Calculated properties

formula & space group & functional & remark & energy of formation [eV per atom] & expt. \\
\hline
ZnSiN$_{2}$ & P$\bar{6}$m2 & GGA-PBE & doubtful: it includes the strain energy of another functional's geometry & 0.51 & - \\
NiGe & P2$_{1}$3 & GGA-PBEsol & doubtful: it includes the strain energy of another functional's geometry & -0.21 & - \\
KNaGa$_{2}$O$_{4}$ & P$\bar{1}$ & GGA-PBE & doubtful: it includes the strain energy of another functional's geometry & -1.70 & - \\
tau-phase Tm$_{2}$Ni$_{21}$B$_{6}$ & - & GGA-PBE & - & -0.36 & - \\
HfSiCSn & P3m1 & PET-OMat-S (machine-learned potential) & - & 0.49 & - \\
Lu$_{2}$ScInN$_{4}$ & I$\bar{4}$m2 & PET-MAD-S 1.6+D3(BJ) (machine-learned potential) & - & -1.67 & - \\
TaNbB2 & R-3m & rSCAN & doubtful: it includes the strain energy of another functional's geometry & -0.70 & - \\
ScAlAs2 & P4/mmm & WC & - & -0.75 & - \\
Sb2As2Se3Te3 & Pm & DFT-LDA & - & -0.06 & - \\
ScCu$_{2}$GaO$_{4}$ & P$\bar{3}$m1 & GGA-PBE & - & -1.82 & - \\
Sn$_{3}$ZrS$_{4}$Se$_{4}$ & P$\bar{3}$m1 & rev-vdW-DF2 & - & -0.71 & - \\
WReSe$_{4}$ & Pm & optB88-vdW & - & -0.38 & - \\
Ni$_{4}$BC & I422 & TPSS & doubtful: it includes the strain energy of another functional's geometry & 0.05 & - \\
Zn$_{3}$PbSn$_{2}$P$_{6}$ & P$\bar{4}$m2 & GGA-PBE & - & -0.13 & - \\
SnPb$_{3}$S$_{4}$ & Pm$\bar{3}$m & MACE-MPA-0 (machine-learned potential) & - & -0.50 & - \\
SrMgF$_{4}$ & P4/nmm & GGA-PBEsol & - & -3.63 & - \\
HfNbIr$_{2}$O$_{8}$ & C2/m & SevenNet-0 (machine-learned potential) & - & -1.89 & - \\
La$_{4}$PdCoO$_{8}$ & C2/m & r2SCAN meta-GGA & doubtful: it includes the strain energy of another functional's geometry & -2.77 & - \\
Pb3ZrSn2O9 & P-3m1 & GGA-PBE & - & -1.71 & - \\
rhombohedral Al$_{4}$C$_{3}$ & - & AM05 & - & -0.02 & formation enthalpy = -207.3 kJ/mol (298 K, solution calorimetry in hydrochloric acid) \\
Ca$_{6}$PAs$_{3}$ & R$\bar{3}$m & GGA-PBEsol & - & -0.90 & - \\
Lu$_{2}$PdGa$_{8}$ & P4/mmm & r2SCAN meta-GGA & - & -0.51 & - \\
RuNi3Si2 & P-3m1 & SevenNet-0 (machine-learned potential) & - & -0.51 & - \\
hexagonal GeSb4Te7 & P-3m1 & MACE-MPA-0 (machine-learned potential) & doubtful: it includes the strain energy of another functional's geometry & -0.15 & formation enthalpy = -135.32 kJ/mol (layered tetradymite-like, 298 K, silver-saturated, extrapolated from 455-505 K, EMF of galvanic cells) \\